Simulation summary

HSE06 hybrid DFT gives CdO (space group P63/mmc, hexagonal) a mean atomic volume of 15.3 Å3/atom. When CdO (Fm-3m) is measured, the volume is 12.94 Å³/atom (diffraction).
r2SCAN+rVV10 predicts that Ra2AsBr (space group R-3m) has a mean atomic volume of 41.6 Å3/atom.
r2SCAN meta-GGA gives Os2Rh (space group P63/mmc) a mean atomic volume of 13.9 Å3/atom.
r2SCAN meta-GGA gives Au2TlBi (space group Amm2, orthorhombic) a mean atomic volume of 24.1 Å3/atom.
HSE06+D3 predicts that HgBr2 (space group Cmc21, orthorhombic) has a mean atomic volume of 31.3 Å3/atom. In experiments on it, the volume is 32.73 Å³/atom (diffraction).
r2SCAN+rVV10 gives SnOF2 (space group Pnma, orthorhombic) a mean atomic volume of 13.8 Å3/atom.
r2SCAN meta-GGA gives Ni3Si7P10 (space group C2) a mean atomic volume of 17.3 Å3/atom.
rev-vdW-DF2 predicts that 3R-ZrCl2 has a mean atomic volume of 21.3 Å3/atom. In experiments on ZrCl2 (R3m), the volume is 21.33 Å³/atom (diffraction).
r2SCAN meta-GGA predicts that KCdAs3O6 (space group P3, trigonal) has a mean atomic volume of 17.2 Å3/atom.
r2SCAN meta-GGA gives Rb2PbGeBr6 (space group Pc, monoclinic) a mean atomic volume of 37.1 Å3/atom.
DFT (PBEsol) gives Ni3Si8 (space group Pm-3m, cubic) a mean atomic volume of 13.6 Å3/atom.
r2SCAN meta-GGA predicts that Ba3ZnMoO7 (space group Cmcm) has a mean atomic volume of 14.8 Å3/atom.
r2SCAN meta-GGA gives HgPd2PtS4 (space group P21/c, monoclinic) a mean atomic volume of 19.9 Å3/atom.
r2SCAN meta-GGA predicts that N-Nb2O5 (space group C2/m) has a mean atomic volume of 14.1 Å3/atom. Experimentally, Nb2O5 (C2/c) has a volume of 11.91 Å³/atom (diffraction).
r2SCAN+rVV10 gives RbAuC4 (space group P6/mmm) a mean atomic volume of 17.6 Å3/atom.
r2SCAN meta-GGA gives NaBCl4 (space group I41/a, tetragonal) a mean atomic volume of 25.1 Å3/atom.
r2SCAN meta-GGA predicts that Ag4SiO4 (space group P42/n, tetragonal) has a mean atomic volume of 14.5 Å3/atom. In experiments on it, the volume is 14.75 Å³/atom (diffraction).
r2SCAN meta-GGA gives Ti2Ga (space group P63/mmc, hexagonal) a mean atomic volume of 16.1 Å3/atom. When Ti2Ga (P63/mmc) is measured, the volume is 16.15 Å³/atom (diffraction).
r2SCAN meta-GGA predicts that Rb2W4O13 (space group P21/c, monoclinic) has a mean atomic volume of 14.5 Å3/atom.
r2SCAN+rVV10 gives Zn4Si2O7(OH)2·H2O (space group Imm2) a mean atomic volume of 11.4 Å3/atom. In experiments on it, the volume is 11.53 Å³/atom (diffraction).
r2SCAN+rVV10 predicts that Cs3SbSe4 (space group I-43m, cubic) has a mean atomic volume of 39.6 Å3/atom.
r2SCAN meta-GGA predicts that Li4BaAl (space group P-3m1) has a mean atomic volume of 26.9 Å3/atom.
r2SCAN+rVV10 predicts that β-SrCN2 (space group R-3m) has a mean atomic volume of 17.0 Å3/atom. When it is measured, the volume is 17.12 Å³/atom (293 K, diffraction).
r2SCAN meta-GGA gives Cs6MgC48 (space group P6/mmm, hexagonal) a mean atomic volume of 14.0 Å3/atom.
r2SCAN meta-GGA predicts that Al2CTe (space group I-42d, tetragonal) has a mean atomic volume of 18.7 Å3/atom.
r2SCAN+D4 predicts that TaOCl2 (space group C2/m, monoclinic) has a mean atomic volume of 20.4 Å3/atom.
r2SCAN meta-GGA predicts that LiCaCuSi2 (space group I-4m2) has a mean atomic volume of 17.0 Å3/atom.
r2SCAN meta-GGA gives CaInBr3 (space group Cmcm, orthorhombic) a mean atomic volume of 32.8 Å3/atom.
r2SCAN+rVV10 predicts that Ti4O5 (space group I4/m, tetragonal) has a mean atomic volume of 9.9 Å3/atom.
r2SCAN meta-GGA gives ordered Mg0.5Zn0.5Se2C2N2 (space group P-1, triclinic) a mean atomic volume of 19.6 Å3/atom.
r2SCAN+rVV10 gives Rb2Po2O5 (space group I-4m2, tetragonal) a mean atomic volume of 20.0 Å3/atom.
HSE06 hybrid DFT gives Na2TiWO6 (space group P-1) a mean atomic volume of 12.3 Å3/atom.